DFT results

Calculations on BaHo2ZnO5 (Pnma) with revPBE+D3 yield a mean atomic volume of 13.7 A^3/atom. Experimentally, BaHo2ZnO5 (Pnma) has a volume of 13.85 Å³/atom (diffraction). Calculations on rock-salt SnTe (Fm-3m) with PBE+D3 yield a mean atomic volume of 31.3 A^3/atom. As measured, SnTe (Fm-3m) has a volume of 31.45 Å³/atom (diffraction). With r2SCANh, we obtain for Fe2GeO4 (Fd-3m) a mean atomic volume of 10.6 A^3/atom. As measured, Fe2GeO4 (Fd-3m) has a volume of 10.63 Å³/atom (diffraction). Calculations on body-centered cubic Ag3PO4 with HSEsol yield a mean atomic volume of 13.3 A^3/atom. Experiment gives it a volume of 13.68 Å³/atom (diffraction). Calculations on LiMgPO4 (Pnma) with DFT-LDA yield a mean atomic volume of 9.6 A^3/atom. When LiMgPO4 (Pnma) is measured, the volume is 10.05 Å³/atom (diffraction). Calculations on beta-K3AlF6 with r2SCAN meta-GGA yield a mean atomic volume of 15.2 A^3/atom. With vdW-DF3-opt2, we obtain for cubic perovskite TlMnCl3 (Pm-3m) a mean atomic volume of 24.3 A^3/atom. With BLYP, we obtain for B1 LiF a mean atomic volume of 8.5 A^3/atom. Measurements on it find a volume of 8.17 Å³/atom (diffraction). Calculations on hexagonal La2O2S with r2SCAN meta-GGA yield a mean atomic volume of 19.8 A^3/atom. Experiment gives it a volume of 19.70 Å³/atom (diffraction). With optB86b-vdW, we obtain for Tl4Ta2S11 (P-1) a mean atomic volume of 25.6 A^3/atom. Measurements on it find a volume of 25.74 Å³/atom (diffraction). Calculations on tetragonal TiBe12 with r2SCAN, at 300 K with vibrations yield a mean atomic volume of 8.7 A^3/atom. With PET-OMat (a learned potential that was trained on PBE), at its own relaxed structure and not DFT's, we obtain for alpha-Rh2O3 a mean atomic volume of 10.8 A^3/atom.